Calculated properties

| Compound | Symmetry | Case | Functional | Result | lab value |
|---|---|---|---|---|---|
| PbB2SnO6 | R-3, #148 | ε_[0001] = +3%, uniaxial | DFT-r2SCAN | lattice parameter a 4.942 Å; length of lattice vector c 17.44 Å; crystallographic density D_x 5.989 g/cm3; mean NN distance 1.566 Å; shortest bond length from B to its first coordination sphere 1.376 Å; d_max from B to its first coordination shell 1.376 Å | - |
| Ga4NP3 | Amm2 | - | DFT-r2SCAN | lattice parameter a 3.695 Å; lattice parameter b 7.407 Å; length of lattice vector c 10.44 Å; crystallographic density D_x 4.485 g/cm3; mean NN distance 2.167 Å | - |
| HfSn2GeO8 | Immm, #71 | - | DFT-r2SCAN | lattice parameter a 6.263 Å; lattice parameter b 6.627 Å; length of lattice vector c 6.676 Å; crystallographic density D_x 7.389 g/cm3; mean NN distance 1.970 Å | - |
| cadmium cyanamide | R-3m, #166 | - | DFT-PBEsol | lattice parameter a 3.535 Å; length of lattice vector c 14.53 Å; crystallographic density D_x 4.827 g/cm3; mean NN distance 1.517 Å; shortest bond length from N to its first coordination sphere 1.235 Å; d_max from N to its first coordination shell 1.235 Å | a = 3.532, c = 14.555 Å (diffraction) |
| Rb3TaSe2Po2 | Fmm2, #42 | - | DFT-r2SCAN | lattice parameter a 11.53 Å; lattice parameter b 12.95 Å; length of lattice vector c 9.001 Å; crystallographic density D_x 5.010 g/cm3; mean NN distance 2.873 Å; nearest-neighbor distance averaged over Se atoms 2.377 Å | - |
| ordered Sn0.5Ge1.5O3 | R3, #146 | - | r2SCAN+rVV10 | lattice parameter a 5.032 Å; crystallographic density D_x 5.054 g/cm3; mean NN distance 1.932 Å; shortest bond length from Ge to its first coordination sphere 1.903 Å; d_max from Ge to its first coordination shell 1.977 Å | - |
| Sc2HfS4 | Cmmm, #65 | - | DFT-PBEsol | lattice parameter a 7.295 Å; lattice parameter b 10.13 Å; length of lattice vector c 3.586 Å; crystallographic density D_x 4.973 g/cm3; mean NN distance 2.542 Å | - |
| GaAlNP | R3m, #160 | at p = 4 GPa | DFT-r2SCAN | lattice parameter a 3.475 Å; length of lattice vector c 17.22 Å; crystallographic density D_x 3.919 g/cm3; mean NN distance 2.015 Å; shortest bond length from N to its first coordination sphere 1.865 Å; d_max from N to its first coordination shell 2.089 Å | - |
| In3As2 | R-3m, #166 | - | DFT-r2SCAN | lattice parameter a 4.054 Å; length of lattice vector c 25.62 Å; crystallographic density D_x 6.753 g/cm3; mean NN distance 2.804 Å | - |
| indium disilicate | P21/c, #14 | - | DFT-HSE06 | lattice parameter a 4.708 Å; lattice parameter b 10.33 Å; length of lattice vector c 5.416 Å; crystallographic density D_x 5.054 g/cm3; mean NN distance 1.710 Å; lattice parameter β (conventional cell) 97.13 degrees | In2Si2O7 (C2/m): density = 5112 kg/m³ |
| HgZnSSe | R3m, #160 | - | DFT-r2SCAN | lattice parameter a 4.070 Å; length of lattice vector c 40.66 Å; crystallographic density D_x 6.441 g/cm3; mean NN distance 2.471 Å; shortest bond length from Hg to its first coordination sphere 2.511 Å; d_max from Hg to its first coordination shell 2.626 Å | - |
| V2CGe | P63/mmc | at 3 GPa | DFT-r2SCAN | lattice parameter a 2.986 Å; length of lattice vector c 11.99 Å; crystallographic density D_x 6.695 g/cm3; mean NN distance 2.167 Å; shortest bond length from Ge to its first coordination sphere 2.587 Å; d_max from Ge to its first coordination shell 2.587 Å | V2CGe (MAX phase, P63/mmc) at ambient pressure: a = 3, c = 12.25 Å; V2CGe (P63/mmc) at ambient pressure: density = 6.5 g/cm³ |
| SrAgSi3 | I4mm | -1.2% biaxial strain in the (110) plane | DFT-r2SCAN | lattice parameter a 4.387 Å; length of lattice vector c 10.13 Å; crystallographic density D_x 4.769 g/cm3; mean NN distance 2.671 Å; shortest bond length from Ag to its first coordination sphere 2.535 Å; d_max from Ag to its first coordination shell 2.557 Å | - |
| HfZr5Rh4Cu2 | I4mm, #107 | +1.5% (110) biaxial strain | DFT-r2SCAN | lattice parameter a 4.649 Å; length of lattice vector c 19.52 Å; crystallographic density D_x 9.243 g/cm3; mean NN distance 2.816 Å; shortest bond length from Cu to its first coordination sphere 2.787 Å; d_max from Cu to its first coordination shell 3.348 Å | - |
| BaGeF4 | Amm2 | - | DFT-r2SCAN | lattice parameter a 5.496 Å; lattice parameter b 6.281 Å; length of lattice vector c 6.289 Å; crystallographic density D_x 4.374 g/cm3; mean NN distance 2.133 Å | - |
| SrMg4Ge3 | P4/mmm, #123 | - | DFT-r2SCAN | lattice parameter a 4.533 Å; length of lattice vector c 8.763 Å; crystallographic density D_x 3.714 g/cm3; mean NN distance 2.779 Å | - |
| PtSi2 | Fm-3m, #225 | - | DFT-r2SCAN | lattice parameter a 5.764 Å; crystallographic density D_x 8.713 g/cm3; mean NN distance 2.496 Å; mean interatomic distance between platinum and its 8 nearest neighbouring atoms 2.496 Å | - |
| VTiCN | R3m, #160 | - | DFT-r2SCAN | lattice parameter a 2.963 Å; length of lattice vector c 14.60 Å; crystallographic density D_x 5.601 g/cm3; mean NN distance 2.083 Å | - |
| perovskite potassium trifluorozincate | - | - | DFT-r2SCAN | lattice parameter a 4.051 Å; crystallographic density D_x 4.033 g/cm3; mean NN distance 2.193 Å; mean interatomic distance between potassium and its 12 nearest neighbouring atoms 2.865 Å | a = 4.05 Å, density = 4.02 g/cm³ (perovskite) |
| HfNiBi | F-43m, #216 | - | DFT-r2SCAN | lattice parameter a 6.214 Å; crystallographic density D_x 12.35 g/cm3; mean NN distance 2.691 Å; shortest bond length from Ni to its first coordination sphere 2.691 Å; d_max from Ni to its first coordination shell 2.691 Å | - |
| magnesium sulphate | I-4, #82 | ε_[001] = +0.5%, uniaxial | DFT-HSE06 | lattice parameter a 5.239 Å; length of lattice vector c 7.692 Å; crystallographic density D_x 1.893 g/cm3; mean NN distance 1.536 Å; shortest bond length from O to its first coordination sphere 1.458 Å; d_max from O to its first coordination shell 1.458 Å | unstrained MgSO4 (orthorhombic): density = 2.908 g/cm³ (calculated from X-ray cell) |
| Cu2InGaSe4 | I-4, #82 | - | DFT-r2SCAN | lattice parameter a 5.702 Å; length of lattice vector c 11.40 Å; crystallographic density D_x 5.622 g/cm3; mean NN distance 2.441 Å; shortest bond length from Ga to its first coordination sphere 2.440 Å; d_max from Ga to its first coordination shell 2.440 Å | - |
| Cs2KInBr4 | P2/m | at 3 GPa | DFT-r2SCAN | lattice parameter a 8.171 Å; lattice parameter b 4.597 Å; length of lattice vector c 8.194 Å; crystallographic density D_x 4.203 g/cm3; mean NN distance 3.248 Å; shortest bond length from Br to its first coordination sphere 3.172 Å | - |
| In2CuGa3O6 | C2/m, #12 | +3% (001) biaxial strain | DFT-r2SCAN | lattice parameter a 5.305 Å; lattice parameter b 9.161 Å; length of lattice vector c 6.521 Å; crystallographic density D_x 6.507 g/cm3; mean NN distance 2.018 Å; shortest bond length from O to its first coordination sphere 1.966 Å | - |